Relaxed structures from a DFT study of Au on Mo's site in MoTe2 (P63/mmc)

They can include metastable forms and reference structures, such as a clean host or a free molecule. Learned potentials proposed many of the starting structures, and made any amorphous part.

A periodic cell (AuMo17Te36, charge -1, net moment 2 μB), relaxed in DD-RSH-CAM:
54
Lattice="10.6266 0 0 5.3133 9.2029 0 0 0 14.1809" pbc="T T T"
Te 5.346 0.965 1.585
Te 10.593 4.301 1.595
Te 8.884 7.254 1.679
Te 12.399 7.252 1.655
Te 3.496 4.065 1.83
Te 7.07 4.1 1.771
Te 5.322 7.217 1.831
Te 1.903 1.05 1.859
Te 8.757 1.098 1.872
Mo 5.313 5.132 3.535
Mo 8.838 5.285 3.461
Mo 12.34 5.321 3.468
Mo 10.669 8.22 3.532
Mo 3.811 1.92 3.569
Mo 6.83 2.013 3.565
Mo 7.237 8.136 3.588
Mo 14.042 8.151 3.574
Au 10.645 1.361 3.722
Te 10.599 4.012 5.09
Te 3.462 4.092 5.213
Te 7.114 4.13 5.264
Te 5.316 7.174 5.306
Te 2.046 0.937 5.405
Te 8.611 0.986 5.378
Te 8.943 7.127 5.378
Te 12.352 7.135 5.397
Te 5.345 0.932 5.531
Te 5.309 5.127 8.846
Te 3.546 2.063 8.859
Te 7.083 2.066 8.861
Te 10.628 2.065 8.852
Te 8.859 5.12 8.852
Te 12.389 5.12 8.851
Te 7.085 8.186 8.853
Te 10.624 8.186 8.867
Te 14.168 8.192 8.852
Mo 1.775 1.038 10.626
Mo 5.317 1.04 10.633
Mo 8.864 1.04 10.626
Mo 3.546 4.112 10.629
Mo 7.082 4.116 10.63
Mo 10.628 4.112 10.642
Mo 5.315 7.171 10.628
Mo 8.854 7.165 10.633
Mo 12.406 7.167 10.632
Te 3.539 2.059 12.404
Te 7.09 2.061 12.402
Te 10.628 2.055 12.407
Te 5.308 5.13 12.415
Te 8.847 5.125 12.419
Te 12.401 5.124 12.417
Te 7.079 8.194 12.403
Te 10.627 8.186 12.4
Te 14.172 8.196 12.405

A periodic cell (AuMo17Te36, charge +1), relaxed in DD-RSH-CAM:
54
Lattice="10.6266 0 0 5.3133 9.2029 0 0 0 14.1809" pbc="T T T"
Te 5.343 0.973 1.584
Te 12.394 7.273 1.633
Te 7.036 4.091 1.743
Te 10.6 4.352 1.659
Te 8.897 7.231 1.656
Te 3.502 4.062 1.777
Te 1.944 1.016 1.876
Te 8.734 1.089 1.895
Te 5.31 7.199 1.865
Mo 12.378 5.313 3.433
Mo 5.29 5.065 3.546
Mo 8.742 5.252 3.465
Mo 10.652 8.201 3.526
Mo 3.849 1.97 3.573
Mo 6.799 2.035 3.58
Mo 7.259 8.095 3.592
Mo 14.006 8.125 3.583
Au 10.65 1.379 3.731
Te 10.581 3.995 5.02
Te 3.43 4.085 5.235
Te 7.089 4.119 5.3
Te 5.316 7.154 5.293
Te 2.065 0.915 5.373
Te 8.594 0.97 5.366
Te 8.957 7.096 5.4
Te 12.321 7.105 5.406
Te 5.336 0.918 5.532
Te 3.55 2.052 8.872
Te 7.084 2.053 8.872
Te 10.632 2.051 8.858
Te 5.31 5.112 8.865
Te 8.858 5.108 8.868
Te 12.398 5.108 8.875
Te 7.086 8.173 8.863
Te 10.63 8.176 8.881
Te 14.172 8.177 8.86
Mo 1.776 1.026 10.634
Mo 5.321 1.03 10.646
Mo 8.871 1.028 10.631
Mo 3.55 4.097 10.649
Mo 7.086 4.103 10.643
Mo 10.631 4.094 10.648
Mo 5.318 7.16 10.638
Mo 8.857 7.157 10.641
Mo 12.411 7.157 10.645
Te 3.539 2.041 12.415
Te 7.097 2.047 12.408
Te 10.63 2.04 12.414
Te 5.313 5.12 12.422
Te 8.852 5.112 12.419
Te 12.398 5.111 12.425
Te 7.081 8.181 12.411
Te 10.629 8.174 12.407
Te 14.176 8.186 12.41

A periodic cell (AuMo17Te36, charge +1), relaxed in DD-RSH-CAM with forces of up to 0.12 eV/Å left:
54
Lattice="10.6266 0 0 5.3133 9.2029 0 0 0 14.1809" pbc="T T T"
Te 5.349 0.95 1.591
Te 12.388 7.24 1.629
Te 7.023 4.1 1.744
Te 8.9 7.212 1.653
Te 1.951 1.002 1.843
Te 8.723 1.066 1.843
Te 3.477 4.057 1.826
Te 10.577 4.25 1.758
Te 5.309 7.207 1.83
Mo 5.299 5.109 3.543
Mo 8.722 5.257 3.487
Mo 12.366 5.354 3.493
Mo 10.657 8.177 3.537
Mo 3.834 1.925 3.565
Mo 6.845 2.041 3.564
Mo 7.261 8.089 3.569
Mo 14.023 8.141 3.566
Au 10.648 1.401 3.671
Te 10.588 4.034 5.062
Te 3.451 4.078 5.238
Te 7.06 4.118 5.314
Te 5.311 7.18 5.295
Te 2.044 0.924 5.362
Te 8.627 0.989 5.355
Te 8.942 7.111 5.409
Te 12.352 7.157 5.436
Te 5.347 0.922 5.521
Te 10.632 2.048 8.856
Te 3.548 2.052 8.869
Te 7.086 2.053 8.872
Te 5.311 5.113 8.86
Te 8.858 5.107 8.867
Te 12.396 5.108 8.867
Te 7.086 8.174 8.863
Te 10.628 8.176 8.879
Te 14.171 8.179 8.861
Mo 1.777 1.026 10.634
Mo 5.32 1.03 10.642
Mo 8.87 1.028 10.633
Mo 3.549 4.099 10.643
Mo 7.085 4.103 10.642
Mo 10.632 4.09 10.643
Mo 5.318 7.16 10.636
Mo 8.857 7.156 10.641
Mo 12.41 7.156 10.641
Te 3.541 2.045 12.412
Te 7.094 2.047 12.407
Te 10.631 2.039 12.413
Te 5.312 5.118 12.42
Te 8.855 5.109 12.418
Te 12.397 5.109 12.419
Te 7.082 8.181 12.41
Te 10.629 8.176 12.403
Te 14.176 8.184 12.41

A periodic cell (AuMo17Te36, net moment 3 μB), relaxed in DD-RSH-CAM:
54
Lattice="10.6266 0 0 5.3133 9.2029 0 0 0 14.1809" pbc="T T T"
Te 5.336 0.95 1.576
Te 12.38 7.226 1.641
Te 8.905 7.212 1.655
Te 1.958 1.012 1.813
Te 8.696 1.051 1.817
Te 3.504 4.08 1.833
Te 7.071 4.104 1.786
Te 10.604 4.216 1.803
Te 5.318 7.21 1.815
Mo 5.313 5.134 3.54
Mo 8.802 5.311 3.514
Mo 12.386 5.35 3.515
Mo 10.657 8.2 3.538
Au 10.639 1.379 3.612
Mo 3.816 1.938 3.553
Mo 6.827 2.006 3.552
Mo 7.251 8.113 3.558
Mo 14.032 8.14 3.553
Te 10.611 4.084 5.106
Te 3.492 4.092 5.239
Te 2.012 0.971 5.338
Te 8.643 1.007 5.33
Te 7.089 4.116 5.283
Te 5.315 7.192 5.288
Te 8.927 7.165 5.417
Te 12.362 7.18 5.429
Te 5.335 0.936 5.521
Te 3.543 2.063 8.861
Te 7.084 2.064 8.863
Te 10.627 2.059 8.852
Te 5.31 5.127 8.851
Te 8.856 5.12 8.856
Te 12.393 5.12 8.855
Te 7.083 8.189 8.858
Te 10.626 8.189 8.867
Te 14.169 8.193 8.855
Mo 1.773 1.04 10.63
Mo 5.317 1.042 10.634
Mo 8.864 1.04 10.629
Mo 3.546 4.112 10.633
Mo 7.084 4.115 10.633
Mo 10.629 4.104 10.634
Mo 5.315 7.172 10.631
Mo 8.857 7.167 10.633
Mo 12.406 7.169 10.632
Te 3.539 2.06 12.405
Te 7.088 2.062 12.403
Te 10.626 2.055 12.408
Te 5.309 5.129 12.414
Te 8.854 5.121 12.412
Te 12.395 5.121 12.411
Te 7.081 8.192 12.404
Te 10.627 8.187 12.399
Te 14.17 8.194 12.406

A periodic cell (AuMo17Te36, charge +1, net moment 2 μB), relaxed in HSE06 with forces of up to 0.17 eV/Å left:
54
Lattice="10.6266 0 0 5.3133 9.2029 0 0 0 14.1809" pbc="T T T"
Te 5.348 0.957 1.583
Te 8.912 7.207 1.645
Te 12.38 7.234 1.625
Te 7.047 4.118 1.743
Te 1.969 1.008 1.816
Te 8.71 1.079 1.816
Te 3.484 4.082 1.813
Te 10.594 4.243 1.804
Te 5.312 7.216 1.828
Mo 3.83 1.955 3.542
Mo 6.841 2.051 3.538
Mo 5.304 5.105 3.529
Mo 8.733 5.293 3.491
Mo 12.4 5.373 3.503
Mo 7.28 8.107 3.549
Mo 10.657 8.177 3.525
Mo 14.012 8.163 3.544
Au 10.651 1.317 3.611
Te 10.611 4.1 5.064
Te 3.47 4.096 5.236
Te 2.03 0.965 5.323
Te 8.647 1.033 5.314
Te 7.076 4.131 5.294
Te 5.311 7.196 5.258
Te 8.942 7.146 5.404
Te 12.365 7.191 5.423
Te 5.347 0.947 5.492
Te 3.544 2.058 8.86
Te 7.084 2.061 8.863
Te 10.628 2.056 8.852
Te 5.309 5.125 8.852
Te 8.855 5.116 8.859
Te 12.393 5.117 8.856
Te 7.083 8.185 8.857
Te 10.625 8.186 8.87
Te 14.169 8.19 8.855
Mo 1.773 1.035 10.626
Mo 5.317 1.038 10.63
Mo 8.865 1.038 10.625
Mo 3.546 4.107 10.628
Mo 7.082 4.111 10.63
Mo 10.629 4.099 10.63
Mo 5.315 7.169 10.626
Mo 8.855 7.164 10.629
Mo 12.406 7.165 10.628
Te 3.541 2.056 12.396
Te 7.088 2.058 12.393
Te 10.628 2.051 12.401
Te 5.308 5.127 12.404
Te 8.853 5.117 12.401
Te 12.396 5.118 12.401
Te 7.08 8.188 12.396
Te 10.627 8.185 12.388
Te 14.171 8.192 12.396

A periodic cell (AuMo17Te36, charge +1, net moment 2 μB), relaxed in DD-RSH-CAM with forces of up to 0.14 eV/Å left:
54
Lattice="10.6266 0 0 5.3133 9.2029 0 0 0 14.1809" pbc="T T T"
Te 5.347 0.952 1.573
Te 8.916 7.203 1.639
Te 12.379 7.227 1.622
Te 7.053 4.119 1.744
Te 1.98 1 1.797
Te 8.699 1.071 1.798
Te 3.486 4.084 1.808
Te 10.593 4.238 1.808
Te 5.311 7.216 1.819
Mo 3.825 1.954 3.538
Mo 6.839 2.046 3.535
Mo 5.305 5.11 3.529
Mo 8.739 5.299 3.499
Mo 12.399 5.366 3.508
Mo 7.279 8.104 3.546
Mo 10.659 8.176 3.526
Mo 14.015 8.159 3.541
Au 10.651 1.334 3.596
Te 10.605 4.127 5.101
Te 3.474 4.094 5.241
Te 2.028 0.967 5.326
Te 8.647 1.033 5.316
Te 7.077 4.128 5.296
Te 5.311 7.197 5.265
Te 8.94 7.155 5.415
Te 12.367 7.192 5.429
Te 5.345 0.946 5.498
Te 10.628 2.055 8.848
Te 5.309 5.124 8.847
Te 3.543 2.058 8.857
Te 7.084 2.061 8.86
Te 8.855 5.116 8.854
Te 12.393 5.116 8.851
Te 7.082 8.184 8.853
Te 10.625 8.185 8.866
Te 14.169 8.189 8.851
Mo 1.773 1.035 10.626
Mo 5.318 1.039 10.63
Mo 8.866 1.037 10.625
Mo 3.547 4.108 10.628
Mo 7.081 4.112 10.63
Mo 10.629 4.099 10.629
Mo 5.315 7.168 10.626
Mo 8.855 7.163 10.629
Mo 12.407 7.164 10.628
Te 3.541 2.056 12.399
Te 7.088 2.058 12.397
Te 10.628 2.051 12.405
Te 5.308 5.126 12.408
Te 8.853 5.117 12.405
Te 12.395 5.117 12.405
Te 7.08 8.187 12.4
Te 10.628 8.184 12.391
Te 14.171 8.191 12.4
